According to DFT (r2SCAN), CsCl-type FeV (remark: doubtful) has a magnetic moment per atom of 0.36 μ_B/atom. In experiments on it, the saturation moment per atom is 0.41 μB (saturation magnetisation).
According to PBEsol+SOC, Ba2CoSn [R3m, rhombohedral] has a magnetic moment per atom of 0.24 μ_B/atom.
At the LDA+U level, ErPdSb [F-43m] shows a magnetic moment per atom of 0.99 μ_B/atom.
At the DFT (r2SCAN) level, CrIr3 [Pm-3m, cubic] shows a magnetic moment per atom of 0.34 μ_B/atom.
According to DFT (LDA), TiNbMn4 [F-43m] has a magnetic moment per atom of 0.00 μ_B/atom.
At the BEEF-vdW level, CoNi3S4 [P-43m, cubic] shows a magnetic moment per atom of 0.19 μ_B/atom.
According to DFT-PBEsol, NbNi [P4/mmm, tetragonal] (on the lattice of NbPt) has a magnetic moment per atom of 0.00 μ_B/atom.
According to HISS, YMn2Ge2 [I4/mmm] has a magnetic moment per atom of 1.62 μ_B/atom.
At the DFT (r2SCAN) level, BFeY [P4/nmm, tetragonal] shows a magnetic moment per atom of 0.55 μ_B/atom.
According to WC, MnPt [P4/mmm, tetragonal] (+2.25% biaxial strain in the (110) plane, other dimensions held) has a magnetic moment per atom of 0.00 μ_B/atom.
At the PBEsol+SOC level, Al4CoIrTi4 [P-1, triclinic] shows a magnetic moment per atom of 0.07 μ_B/atom.
At the rev-vdW-DF2 level, BaGeIrO6 [P312, trigonal] (remark: not the ground state) shows a magnetic moment per atom of 0.23 μ_B/atom.